CrB in Cmcm by GGA-PBEsol -> volume 8.1 A^3/atom; vs measured: volume 8.55 Å³/atom (diffraction)
tetragonal HfZr3S8 in I-42m by GGA-PBE -> volume 20.9 A^3/atom
monoclinic HfMoWTiO8 in Pm by AM05 -> volume 11.4 A^3/atom
rhombohedral Y2Sc3Al2N7 in R3m by GGA-PBEsol -> volume 11.2 A^3/atom
rhombohedral NaLiNb2O6 in R3 by GGA-PBEsol -> volume 11.3 A^3/atom
cubic Mg3Y2As4 in P-43m, -0.75% biaxial strain in the (001) plane by DFT-LDA -> volume 27.6 A^3/atom
cubic AuMn in Pm-3m by MS2 (remark: not the ground state) -> volume 16.2 A^3/atom
rhombohedral V2Fe3CoGa2 in R3m by MACE-MPA-0 (machine-learned potential) -> volume 11.9 A^3/atom
orthorhombic Cs2HgS2 in Pbam, -2.4% biaxial strain in the (010) plane by GGA-PBEsol -> volume 35.3 A^3/atom
KCuSeO6 in P312, at 12 GPa by PET-OMat-S (machine-learned potential) -> volume 12.1 A^3/atom
cubic Cs2CuF6 in Fm-3m, -4.5% biaxial strain in the (001) plane by PET-OMat-S (machine-learned potential) -> volume 20.3 A^3/atom; vs measured: unstrained Cs2CuF6 (Fm-3m): volume 19.41 Å³/atom (diffraction)
monoclinic In4GaAlP6 in Pm, +1.5% uniaxial strain along [100] by PET-MAD-S 1.6 (machine-learned potential) -> volume 24.0 A^3/atom
chalcopyrite lithium indium diselenide in I-42d by GGA-PBEsol -> volume 25.8 A^3/atom
ZnS in P3m1, +1.6% uniaxial strain along [1-100] by GGA-PBEsol -> volume 19.4 A^3/atom; vs measured: unstrained ZnS (4-layer polytype, P63mc): volume 19.81 Å³/atom (diffraction)
monoclinic Mg2Zn3O5 in Cm, +2.4% biaxial strain in the (001) plane by GGA-PBEsol -> volume 12.0 A^3/atom
zinc-blende tin carbide by SCAN -> volume 16.0 A^3/atom
rhombohedral Na2SbNO6 in R32 by GGA-PBEsol -> volume 14.4 A^3/atom
InGaN2 in P3m1, -1.2% biaxial strain in the (0001) plane by GGA-PBEsol -> volume 13.2 A^3/atom
Sc2GaAl3N6 in P-1 by PET-OMAD-S (machine-learned potential) -> volume 9.5 A^3/atom
orthorhombic HgGeSe2 in Pmn2_1, +2.4% biaxial strain in the (001) plane by GGA-PBE (remark: doubtful: it relaxed to a cell whose proportions differ from the given one's by over 8%) -> volume 27.4 A^3/atom
orthorhombic Ga2SbAs in Pmn2_1 by PBEsol+D3(BJ) -> volume 24.9 A^3/atom
rhombohedral HfZrC2 in R-3m, -2.4% biaxial strain in the (0001) plane by GGA-PBEsol -> volume 12.0 A^3/atom
orthorhombic yttrium(III) selenide in Pnma by rev-vdW-DF2 -> volume 24.2 A^3/atom
antiperovskite ZnCNi3, +1% biaxial strain in the (001) plane by DFT-LDA -> volume 10.2 A^3/atom
Cd3HgZn2S6 in Cm, +2.4% uniaxial strain along [100] by GGA-PBE -> volume 24.3 A^3/atom
trigonal WVSeTe3 in P3m1 by rev-vdW-DF2 -> volume 24.0 A^3/atom
simple cubic bismuth in Pm-3m, started as Pm-3m by r²SCAN -> volume 34.5 A^3/atom; vs measured: Bi (R-3m): volume 35.39 Å³/atom (diffraction)
trigonal Ag2CoAl in P3m1, at 2.5 GPa by CHGNet 0.3.0 (machine-learned potential) -> volume 15.1 A^3/atom
tetragonal Ca2PbSnF8 in P4mm by PBE+D3(BJ) -> volume 15.4 A^3/atom
tetragonal Sr2NbSnO6 in I4/m by RPBE -> volume 14.7 A^3/atom
rhombohedral TiTaCSi in R3m by PET-OMat-S (machine-learned potential) -> volume 13.6 A^3/atom
alpha-cadmium sulfate, -1.5% biaxial strain in the (001) plane by PET-OMAD-S (machine-learned potential) -> volume 12.2 A^3/atom; vs measured: unstrained CdSO4 (Pmn21): volume 12.12 Å³/atom (diffraction)